The (001) surface of Na4ZnCdS4 (I222) (10.9 Å film) was studied in r²SCAN, where its theoretical bandgap equals 2.8 eV.
Cu substituting for Co in Fe7Co (Im-3m) (1 in 4) was studied in MACE-MPA-0 (machine-learned potential), where its substitution energy E_sub equals 0.7 eV.
the Pt2Mo-type Ni2V(001) surface (thickness t = 11.3 Å) was studied in optB86b-vdW (remark: doubtful: it includes the strain energy of another functional's geometry), where its surface energy γ equals 3.0 J/m2.
Within revTPSS, neutral Vac_Ti (next to 2 C and 4 N) in CN2Ti3 (P21/m) (relative to the pure elements, supercell of 24 atoms) (remark: doubtful: it includes the strain energy of another functional's geometry) is found to have a formation energy of 5.1 eV.
Within r²SCAN, Au4Cs3Rb (Im-3m) is found to have a mean atomic volume of 38 Å^3/atom.
Neutral Vac_O (site 3 of 3) in GeO6Si2 (C2) (supercell size: 36 atoms) was studied in PBEsol, where its theoretical largest eigenvalue gap in the neighborhood of the Fermi level equals 4.264 eV and its theoretical HOMO-LUMO gap equals 4.264 eV.
Within rev-vdW-DF2, neutral Se_W (site 1 of 3) in MoSSe7W3 (P3m1) (relative to the pure elements, supercell of 36 atoms) is found to have a formation energy of 4.9 eV.
CoNiSi4 (I41/amd) was studied in PBEsol, where its formation enthalpy equals -0.5 eV/atom.
Within PBEsol, the Co2FeNi(100) surface (I-4m2) (thickness t = 7.0 Å) is found to have a nearest-neighbor distance averaged over all atoms of 2.401 Å, a separation of the film's two opposite outermost atomic planes of 5.191 Å and a min. internuclear distance of 2.388 Å.
CCr3N3Ta (P3m1) was studied in r²SCAN, where its formation enthalpy equals -0.4 eV/atom.
TiVO4 (Cmmm) was studied in LDA, where its magnetic moment per atom equals 0.2 μB/atom.
The (100) surface of gamma-TiCu (P4/nmm) (6.2 Å film) was studied in PBEsol, where its theoretical bandgap equals 0.0 eV.
The (010) surface of Ta2CSe (Imm2) (8.1 Å film) was studied in PET-OMat-S (machine-learned potential), where its surface energy γ equals 1.7 J/m2.
Within PBEsol, a (110) thin film of niobium metal (approx. thickness 12 Å, Fe instead of the outermost Nb) is found to have a WF of 4.1 eV.
Within PBE+D3(BJ), a nanosheet of gallium monosulfide (R-3m) (3L) is found to have a nearest-neighbor distance averaged over all atoms of 2.358 Å, a separation of the outermost nuclei along the surface normal of 20.07 Å and an average interlayer spacing of 7.708 Å.
Within PBEsol, As_Si (site 1 of 3) in Ge7Si3 (Cm) (substituted fraction x = 1/9) is found to have a substitution energy E_sub of 0.5 eV.
Within PW91, the (001) surface of InBi (P4/nmm) (9.7 Å film) (remark: doubtful) is found to have a density of states N(E) averaged over approximately E_F ± 0.2 eV of 0.333 states/eV per atom.
the LaNaOSe(11-20) surface (R3m) (thickness t = 16.0 Å) was studied in r²SCAN, where its E_vac − E_CBM equals 2.0 eV.
Cd3S3Se2Zn2 (P1) was studied in HSEsol, where its theoretical bandgap equals 2.0 eV.
Within PBE, O_N (next to 3 Si) in Ge3N8Si3 (P-6) (substituted fraction x = 1/16) (remark: doubtful) is found to have a net magnetic moment of the simulation cell (spin only) of 0.499 Bohr magnetons and a maximum site-projected spin moment of 0.013 Bohr magnetons.
Within PBE, the α-quartz silicon dioxide(0001) surface (thickness t = 7.3 Å) is found to have an E_vac − E_CBM of 4.4 eV. Experimentally, SiO2 (amorphous) has an electron affinity of 0.9 eV (298 K).
the TiZr(10-10) surface (P-3m1) (thickness t = 7.9 Å) was studied in optB86b-vdW (remark: doubtful: it includes the strain energy of another functional's geometry), where its surface energy γ equals 1.9 J/m2.
Fe7CoNi6 (P4/mmm) was studied in PET-OMat-S (machine-learned potential), where its C44 equals 112.5 GPa and its Voigt-Reuss-Hill Poisson ratio ν_VRH equals 0.298.
Within PET-MAD-S 1.6 (machine-learned potential), MoN (I4/mmm) is found to have a mean atomic volume of 12 Å^3/atom. Experiment gives MoN (P63mc) a volume of 10.01 Å³/atom (diffraction).